Simulation summary

With HSE06, we obtain for triclinic Mo₂O₂ICl₇ (space group #1) (external pressure of 0.5 GPa) (remark: doubtful) a mh* (harmonic average over directions) of 2.571 m₀.
Calculations on Sn2Zn2SeTe3 (space group R-3m) with r²SCAN yield a D(E) averaged from about 0.2 eV below to about 0.2 eV above EF of 0.185 states/eV per atom.
Calculations on tetragonal Zr₄FeCu₃ (space group #123) with PBEsol yield an aggregate shear-wave velocity VS of 2.055 km s⁻¹ and a Debye characteristic temperature from elastic data of 271.8 K.
Calculations on alpha-Bi₂SeO₅ (+4.5% (010) biaxial strain) with PET-OMat-S+D3(BJ) (machine-learned potential) yield a mean atomic volume of 17.0 Å^3/atom. Experimentally, unstrained Bi2SeO5 (Aem2) has a volume of 15.91 Å³/atom (293 K, diffraction).
With r²SCAN, we obtain for rhombohedral Ta₈Co₃NiAl₁₂ (space group #166) (external pressure of 10 GPa) a D(E) averaged from about 0.4 eV below to about 0.4 eV above EF of 0.666 states/eV per atom.
With HSE06, we obtain for TiMo2Pt2Al4 (space group C222) (at 4 GPa) a D(E) averaged from about 0.2 eV below to about 0.2 eV above EF of 0.600 states/eV per atom.
With r²SCAN, we obtain for tetragonal Ta₅Mo₃ (space group #123) an E_f of -0.17 eV per atom.
Calculations on η-AuSn₄ (space group #68) with r²SCAN yield a lattice parameter along the a axis of 6.492 Å, a unit-cell edge length b of 12.04 Å, a unit-cell edge length c of 6.536 Å, a theoretical density of 8.737 g/cc, a mean distance to the closest neighbouring atom of 2.892 Å and a shortest Au–neighbor distance in the first coordination shell of 2.892 Å. In experiments on it, a = 6.516 Å (298 K, Bond X-ray diffractometry, on the paper's own axes). In experiments on AuSn4 (η, PtSn4 type, Aea2), the density is 9.2 g/cm³.